Computed values

At the an estimate of Ce³⁺'s light (PBEsol ΔSCF and a learned potential's force constants, scaled to measurement) level, Rb2Y3BO4N2 (No. 166) shows a predicted energy of the 5d–4f luminescence of Ce³⁺ of 2.07 eV.

According to r²SCANh, SmY3Ti4O14 (No. 166) (remark: 4f moments left out) has a magnetization M of 0.00 μB/atom.